How well do first-principles methods describe Tl4PbI6 (Pbam)?

### Density
| source | value | notes |
|---|---|---|
| r2SCAN+rVV10 | 6.94 g/cm³ | calculated |
| PBEsol | 7.143 g/cm³ | calculated |
| experiment | 6.7 g/cm³ | measured density |

### Band gap
| source | value | notes |
|---|---|---|
| HSE03 | 2.60 eV | calculated |
| r2SCAN+rVV10 | 2.55 eV | calculated |
| HSE06 | 2.81 eV | calculated |
| PBE | 2.05 eV | calculated |
| PBEsol | 1.99 eV | calculated |
| LAK | 2.70 eV | calculated |
| experiment | 2.35 eV | optical gap, at room temperature, from the optical absorption edge, on a crystal |

### Volume
| source | value | notes |
|---|---|---|
| PBEsol | 37.75 Å³/atom | calculated |
| PBE | 42.65 Å³/atom | calculated |
| r2SCAN+rVV10 | 38.87 Å³/atom | calculated |
| MACE-MPA-0 (machine-learned potential) | 42.95 Å³/atom | calculated |
| experiment | 39.36 Å³/atom | diffraction |